DFT results

AlBN2 (P3m1), -1.2% biaxial strain in the (0001) plane
functional: LAK
cell volume per atom: 8.1 A^3/atom

cuprite Cu2O
functional: GGA-PBE
cell volume per atom: 13.3 A^3/atom
experimental value: volume = 12.96 Å³/atom (diffraction)

Nb2NPO (P2/m, #10)
functional: PET-OMAD-S (machine-learned potential)
cell volume per atom: 17.2 A^3/atom

TiSi2O6 (C2)
functional: GGA-PBE
cell volume per atom: 15.4 A^3/atom

Cd2STe (P3m1, #156)
functional: PET-MAD-S 1.6+D3(BJ) (machine-learned potential)
cell volume per atom: 29.5 A^3/atom

MnTe (R-3m)
functional: PET-OMat-S (machine-learned potential)
cell volume per atom: 23.9 A^3/atom
experimental value: MnTe (P63/mmc): volume = 26.62 Å³/atom (diffraction)

Pd4C (Pm-3m, #221)
functional: PET-OMat-S (machine-learned potential)
cell volume per atom: 14.0 A^3/atom

GeSiO4 (I-4)
functional: MACE-MPA-0 (machine-learned potential)
cell volume per atom: 16.3 A^3/atom

GeSi2 (Imma, #74), pressurized to 1.5 GPa
functional: GFN1-xTB (tight binding)
cell volume per atom: 22.3 A^3/atom

Ti4CN3 (C2/m), +1.5% biaxial strain in the (001) plane
functional: GFN1-xTB (tight binding)
cell volume per atom: 9.5 A^3/atom

monoclinic wolframite NbScO4
functional: WC
cell volume per atom: 11.6 A^3/atom

KLaTi2O6 (Fm-3m)
functional: SevenNet-0 (machine-learned potential)
remark: doubtful: the cells may differ in a second way, such as a distortion that only some of them made, so their differences needn't come from the stated change
cell volume per atom: 12.2 A^3/atom

rhombohedral graphite (C), starting from R-3m structure 1
functional: optB88-vdW
cell volume per atom: 8.7 A^3/atom
experimental value: volume = 8.74 Å³/atom (diffraction)

HFeO2 (P-1, #2)
functional: GGA-PBEsol
cell volume per atom: 8.7 A^3/atom
experimental value: HFeO2 (Cmc21): volume = 9.31 Å³/atom (diffraction)

WIr3O8 (C2/m)
functional: GGA-PBEsol
cell volume per atom: 10.8 A^3/atom

quartz-type GeO2
functional: GGA-PBE
cell volume per atom: 14.4 A^3/atom
experimental value: volume = 13.53 Å³/atom (diffraction)

SnSi7 (R3, #146), -3% equibiaxial strain in (11-20)
functional: PET-OMat-S (machine-learned potential)
cell volume per atom: 19.1 A^3/atom

MnMgOSe (Pm, #6), +1% equibiaxial strain in (010)
functional: PET-OMat-S (machine-learned potential)
cell volume per atom: 15.9 A^3/atom

rock-salt RbH (Fm-3m, #225)
functional: LDA
cell volume per atom: 24.5 A^3/atom
experimental value: volume = 27.35 Å³/atom (298 K, diffraction)

Zn2TeSe (P-6m2)
functional: SevenNet-l3i5 (machine-learned potential)
cell volume per atom: 31.8 A^3/atom

spinel Rh2MgO4, under uniaxial strain of -3% in the [001] direction
functional: GGA-PBEsol
cell volume per atom: 11.0 A^3/atom
experimental value: unstrained Rh2MgO4 (Fd-3m): volume = 11.08 Å³/atom (diffraction)

Hf3NiSi4 (Pm), at 7.5 GPa
functional: optB88-vdW
cell volume per atom: 15.6 A^3/atom

ZrHfC2 (R-3m, #166)
functional: SevenNet-0 (machine-learned potential)
cell volume per atom: 12.9 A^3/atom

Pb3Sr2BaO9 (P4/mmm, #123)
functional: SevenNet-l3i5 (machine-learned potential)
cell volume per atom: 16.1 A^3/atom

Pb4SSeTe2 (C2, #5)
functional: PET-OMat-S (machine-learned potential)
cell volume per atom: 32.5 A^3/atom

ZrAl2BaO6 (R32, #155)
functional: GGA-PBEsol
cell volume per atom: 10.8 A^3/atom

MoTa5C3N3 (P3m1, #156), under uniaxial strain of +2% in the [11-20] direction
functional: PET-OMat-S (machine-learned potential)
cell volume per atom: 10.9 A^3/atom

Ti3V2N5 (R-3m), +1% uniaxial strain along [0001]
functional: r²SCAN
cell volume per atom: 9.2 A^3/atom

TiCrCSi (R3m), -3% uniaxial strain along [0001]
functional: r²SCAN
cell volume per atom: 11.8 A^3/atom

Rh2CdSn (Fm-3m), at 5 GPa
functional: GGA-PBEsol
cell volume per atom: 15.7 A^3/atom

NaInO (P4/mmm, #123), +2% equibiaxial strain in (001)
functional: GGA-PBEsol
cell volume per atom: 17.2 A^3/atom

LiRuGa2 (Fm-3m)
functional: SevenNet-l3i5 (machine-learned potential)
cell volume per atom: 14.0 A^3/atom
experimental value: volume = 14.03 Å³/atom (diffraction)